Calculations on Sn$_6$Mn$_6$Mg [P6/mmm] (spin-restricted) with GGA-PBE (remark: doubtful) yield a D(E) averaged from about 0.4 eV below to about 0.4 eV above E$_F$ of 1.656 states/eV per atom. Calculations on CSi7 [P-43m] with MACE-MPA-0 (machine-learned potential) yield a mean atomic volume of 17.3 Å^3/atom. With LDA, we obtain for GeTiCSn [Pmm2] (+1% biaxial strain in the (001) plane) a D(E) averaged from about 0.2 eV below to about 0.2 eV above E$_F$ of 0.658 states/eV per atom. With GGA-PBE, we obtain for TeO2 [P43212] (-0.8% biaxial strain in the (001) plane) a mean atomic volume of 15.5 Å^3/atom. Experiment gives unstrained TeO2 (P41212) a volume of 14.66 Å³/atom (diffraction). Calculations on BaMnAsBi [I4/mmm] with GGA-PBE yield a lowest zone-centre optic mode frequency (negative when imaginary) of 36.83 cm-1. Calculations on SnTl$_2$Cl$_6$ [Fm$\bar{3}$m] (+1.6% isotropic strain within the (110) plane) with HSE06@PBE yield a calculated bandgap energy of 3.75 eV. With HSE06@PBE, we obtain for ZnCd$_2$MgO$_4$ [Pm] (ε = +3% along [001], all other strain components zero) a calculated smallest direct gap of 1.928 eV. With GGA-PBEsol, we obtain for D022 Al$_3$Mo (ε = +1.6% along [110], all other strain components zero) a D(E) averaged from about 0.2 eV below to about 0.2 eV above E$_F$ of 0.794 states/eV per atom, a mean Fermi velocity ⟨v$_F$⟩ of 2.927 10⁵ m/s, a ΔE vs. the undeformed cell of 3.610 meV atom⁻¹ and a tension-positive uniaxial stress of 4.763 GPa. Calculations on NbMo3N4 [P-6m2] (+2% biaxial strain in the (10-10) plane, other dimensions held) with r²SCAN yield a D(E) averaged from about 0.2 eV below to about 0.2 eV above E$_F$ of 0.351 states/eV per atom, a ΔE vs. the undeformed cell of 21.11 meV atom⁻¹ and a half-trace of the in-plane stress tensor (compression negative) of 16.04 GPa. Calculations on BiGa$_2$Cl [P$\bar{6}$m2] (at the lattice parameters of Ga$_2$SbCl) with rev-vdW-DF2 yield a mean distance to the closest neighbouring atom of 2.658 Å and a mean bond length between the Bi site and its 3 nearest neighbours of 2.835 Å. With PET-OMat-S (machine-learned potential), we obtain for Cd$_2$SSe [P3m1] a K$_0$ of 49 GPa. With AM05, we obtain for Sn$_2$SrCaO$_6$ [P4/mmm] (at 6 GPa) (remark: doubtful) a hole effective mass (harmonic mean over directions) of 1.006 m_0.